DFT results

compound & symmetry & system & functional & result & expt. \\
\hline
magnesium tin nitride (MgSnN$_{2}$) & Pna2$_{1}$, orthorhombic & - & PBE & formation enthalpy -0.3 eV per atom & - \\
Rb2LuBr4Cl & Cmcm & - & PBE & formation enthalpy -1.9 eV per atom & - \\
Ca2NiSi2 & C2/m & - & r2SCAN & calculated band gap 0.0 eV & - \\
GaHgI$_{3}$Br & P$\bar{1}$, triclinic & - & optB86b-vdW & mass density 5.53 g/cm³; formation energy with respect to competing phases -4 meV atom⁻¹ & - \\
zirconium copper germanide (ZrCuGe$_{2}$) & P4/nmm, tetragonal & - & r2SCAN & mass density 7.55 g/cm³; formation energy with respect to competing phases -15 meV atom⁻¹; cohesive energy per atom 4.84 eV per atom; total density of states (TDOS) at E$_{F}$ 0.40 per eV per atom & - \\
NbBeB & P-6m2 & pH: 7 & a Pourbaix diagram (r²SCAN, with tabulated energies of ions and oxides) & aqueous decomposition free energy ΔG$_{pbx}$ at 1.23 V and pH 7 6.59 eV per atom; dissolved plus gaseous atom fraction on an O- and H-free basis (pH = 7, E = 1.23 V) 17 %; Pilling–Bedworth ratio for the O-containing solids formed at pH 7 and 1.23 V 2.9 & - \\
FeTeSe & P2$_{1}$3, cubic & - & HSE06 & calculated E$_{g}$^dir 0.34 eV & - \\
AuPb$_{3}$ intermetallic & Pm$\bar{3}$m, cubic & - & r2SCAN & volume 27 Å3/atom & AuPb3 (I-42m): volume 26.27 Å³/atom (diffraction) \\
Zr$_{2}$Cu intermetallic & I4/mmm, tetragonal & - & PBE & formation enthalpy -0.1 eV per atom & formation enthalpy -33 kJ/mol (by calorimetry) \\
YIn intermetallic & Cmcm, orthorhombic & - & r2SCAN & highest magnetic moment on any atom 0.08 Bohr magnetons; saturation magnetization 0.04 T; abs((N_↑ − N_↓)/(N_↑ + N_↓)) at E$_{F}$ 34 %; energy change from FM to the most stable non-FM ordering 4 meV per magnetic atom & - \\
GaPb$_{2}$SbO$_{6}$ & Fm$\bar{3}$m, cubic & - & HSE06 & calculated E$_{g}$^dir 2.76 eV & - \\
MnFe4CoSi2 & R3m & - & r2SCAN & mass density 7.37 g/cm³; formation energy with respect to competing phases 55 meV atom⁻¹; cohesive energy per atom 4.74 eV per atom; total density of states (TDOS) at E$_{F}$ 0.56 per eV per atom & - \\
YCo2B2 & C2/c & - & PBE & magnetization M 0.0 μB/atom & - \\
AgSbS2 & Fd-3m & - & r2SCAN & volume 21 Å3/atom & AgSbS2 (C2/c): volume 23.17 Å³/atom (diffraction) \\
iron tin fluoride (FeSnF$_{5}$) & I4, tetragonal & - & r2SCAN & volume 16 Å3/atom & - \\
MnAuZn$_{2}$ intermetallic & Fm$\bar{3}$m, cubic & - & r2SCAN & volume 15 Å3/atom & - \\
strontium chromium fluoride (SrCrF$_{4}$) & I4/mcm, tetragonal & - & DFT (HSE06) & HSE06 band gap before the G0W0 quasiparticle correction 4.31 eV & - \\
strontium calcium vanadium oxide (SrCaV$_{2}$O$_{6}$) & Fm$\bar{3}$m, cubic & - & r2SCAN & B$_{0}$ 201 GPa & - \\
TbAuBi & P63mc & - & r2SCAN & volume 27 Å3/atom & - \\
cesium gold bismuth arsenide (CsAuBiAs) & C222$_{1}$, orthorhombic & - & r²SCAN+rVV10 & mass density 7.62 g/cm³; formation energy with respect to competing phases 117 meV atom⁻¹; cohesive energy per atom 2.86 eV per atom & - \\
rubidium titanium fluoride (Rb$_{2}$TiF$_{6}$) & Fm$\bar{3}$m, cubic & - & HSE06 & formation enthalpy -3.4 eV per atom & - \\
KHCO$_{3}$ & P1, triclinic & - & PBE0 & magnetization M 0.0 μB/atom & - \\
calcium lutetium chromium oxide (CaLuCrO$_{4}$) & Pc, monoclinic & - & r²SCAN+U & highest magnetic moment on any atom 2.37 Bohr magnetons; saturation magnetization 0.00 T; energy change from FM to the most stable non-FM ordering -23.9 meV per magnetic atom & - \\
uranium aluminum silicide (UAlSi) & P6/mmm, hexagonal & - & PBE & magnetization M 0.0 μB/atom & - \\